Calculated properties

[r2SCAN+rVV10] K4OBr2 (I4/mmm, no. 139): V/N = 30.4 Å3/atom [experiment: volume 31.25 Å³/atom (diffraction)]
[r²SCAN] thortveitite-type indium digermanate (C2/m, no. 12): V/N = 13.0 Å3/atom [experiment: volume 12.73 Å³/atom (300 K, diffraction)]